Calculated properties

Formula	Space group	Case	Functional	Remark	Highest-frequency Γ mode without LO–TO splitting [cm⁻¹]	experiment
Ba$_2$Pd$_2$Ag	No. 15	-	MACE-MPA-0 (machine-learned potential)	without LO-TO splitting	127	-
Ni$_2$PtAl$_5$	No. 44	-	SevenNet-l3i5 (machine-learned potential)	without LO-TO splitting	394	-
MnFe$_2$MgN	No. 123	-	r²SCAN	doubtful: it relaxed to a cell whose proportions differ from the given one's by over 8%; without LO-TO splitting	655	-
MgCePt$_2$P$_2$	No. 164	-	PET-OMat-S (machine-learned potential)	without LO-TO splitting	298	-
Zr$_6$SiP$_2$	No. 189	-	PET-OMAD-S (machine-learned potential)	without LO-TO splitting	435	-
CsHI$_2$	No. 140	-	LDA	without LO-TO splitting	953	-
GaAl5P5Sb	P3m1	-	PET-OMat-S (machine-learned potential)	without LO-TO splitting	450	-
Ba2IrRhAs2F2	P-4m2	-	PET-MAD-S 1.6 (machine-learned potential)	without LO-TO splitting	279	-
FeCoB$_2$	No. 38	-	SevenNet-0 (machine-learned potential)	without LO-TO splitting	687	-
CaCd$_2$AsSb	No. 156	-	optPBE-vdW	without LO-TO splitting	164	-
LuNi2 Laves phase	Fd-3m	-	optPBE-vdW	without LO-TO splitting	275	-
VCu$_3$	No. 194	-	MACE-MPA-0 (machine-learned potential)	not the ground state; without LO-TO splitting	227	-
Ni$_3$Li$_3$Ga$_2$	No. 47	-	PBEsol	without LO-TO splitting	496	-
RbZnInCl$_6$	No. 149	-	optPBE-vdW	without LO-TO splitting	262	-
Cr3VAl4	P4/mmm	-	PET-OMat-S (machine-learned potential)	without LO-TO splitting	325	-
C$_6$H$_8$In$_2$O$_4$	No. 2	-	r2SCAN+D3(BJ)	without LO-TO splitting	3456	-
YNiSi	No. 109	-	SevenNet-0 (machine-learned potential)	without LO-TO splitting	337	-
Zr$_3$Fe$_2$Au	No. 123	-	PET-OMat-S (machine-learned potential)	without LO-TO splitting	222	-
Y$_2$ScBiS$_6$	No. 12	-	SevenNet-0 (machine-learned potential)	without LO-TO splitting	295	-
TiAg$_2$Al	No. 123	at the lattice parameters of TiCu$_2$Al	PET-OMat-S (machine-learned potential)	without LO-TO splitting	344	-
MgTaOs$_2$	No. 123	-	PBEsol+SOC	without LO-TO splitting	353	-
Ru$_5$Cu$_2$Ni	No. 166	-	MACE-MPA-0 (machine-learned potential)	without LO-TO splitting	227	-
MgGeO$_3$	No. 61	-0.75% (001) biaxial strain	rigid-ion Morse (force field)	without LO-TO splitting	1033	unstrained MgGeO3 (Pbca): highest zone-centre phonon 903 cm⁻¹ (powder, micro-Raman spectroscopy)
Cd2Pb	Fm-3m	on the lattice of Mg2Pb	LDA	without LO-TO splitting	109	-